According to DFT-PBEsol, the (100) face of orthorhombic CoNi2Si6 (cobalt nickel silicide) (Immm) (7.6 Å thin film) has a work function φ of 4.97 eV.

According to PET-MAD-S 1.6+D3(BJ) (machine-learned potential), monoclinic Al4As5Ga3P2 (Cm) has an arithmetic mean of the Voigt and Reuss shear moduli of 42.66 GPa, a polycrystalline Young's modulus (Hill) of 107.0 GPa, a Poisson's ratio ν_H in the Hill approximation of 0.254 and a theoretical Vickers hardness (H_v, empirical model) of 6.441 GPa.

At the PW91 level, a film, in (100) orientation, of Pd2Ni3 intermetallic (roughly 7 Å in thickness, corresponding to a {211} face of the cubic parent) shows a work function φ of 4.96 eV.

According to optB88-vdW, the (100) face of tetragonal CsScF4 (cesium scandium fluoride) (I-4m2) (12.2 Å thin film) has an electron affinity of 2.63 eV.

According to HSE06@PBE, the (11-20) face of rhombohedral PbSSeSn (R3m) (8.5 Å thin film) has a calculated smallest direct gap of 1.683 eV.

At the DFT-r2SCAN level, the neutral N vacancy in hexagonal CN2Nb3 (P-6m2) (24-atom simulation cell) shows a mean outward NN displacement Δr around the defect of 0.027 Å and a maximum host-atom displacement of 0.028 Å.

At the DFT-PBE level, the (11-20) face of ilmenite-type MgO3Sn (5.3 Å thin film) shows a surface formation energy of 1.21 J m⁻².

As measured, GeRu (P213) has a = 4.846 Å (FeSi type, x-ray diffraction). According to DFT-PBEsol, B20 GeRu has an a-axis length of 4.829 Å, a theoretical density of 10.24 g cm⁻³, a nearest-neighbor distance averaged over all atoms of 2.449 Å and a minimum atomic pair distance r_min of 2.449 Å.

Experiment gives OZn (P63mc) a volume of 11.90 Å³/atom (293 K, diffraction). At the DFT-PBE level, zinc-blende OZn shows an average volume per atom of 12.3 Å³/atom.

At the PBE+D3(BJ) level, neutral interstitial Li in beta-GaS (P6_3/mmc) (32-atom simulation cell) shows a maximum host-atom displacement of 0.084 Å.

In the lab, WS2 (R3m) shows an ionisation energy of 5.74 eV (film, 1 layer). At the optB88-vdW level, a 2D sheet of hexagonal WS2 (tungsten sulfide) (P6_3/mmc) (2-layer stack) shows an ionization potential of 5.57 eV.

As measured, O2Sn (P42/mnm) has an ionisation energy of 8.6 eV. According to DFT-PBE, the (100) face of tetragonal rutile O2Sn (7.2 Å thin film) has an ionization potential of 7.96 eV.

As measured, O2Si (amorphous) has an electron affinity of 0.9 eV (298 K). According to DFT-PBEsol, the (001) face of low cristobalite (O2Si) (5.3 Å thin film) has an electron affinity of 4.31 eV.

At the DFT-HSE06 level, a film, in (11-20) orientation, of As2MgSi (thickness ≈ 10 Å, indices referred to the ordered cell, Bi substituted for the outermost As) shows an ionization potential of 4.77 eV.

At the DFT-PBEsol level, Si at the C position in cubic CGe7 (P-43m) (1 in every 4 substituted) shows a substitutional energy of -2.62 eV.

According to SevenNet-l3i5 (machine-learned potential), monoclinic Sb4Se3Te3 (C2/m) has an average volume per atom of 32.0 Å³/atom.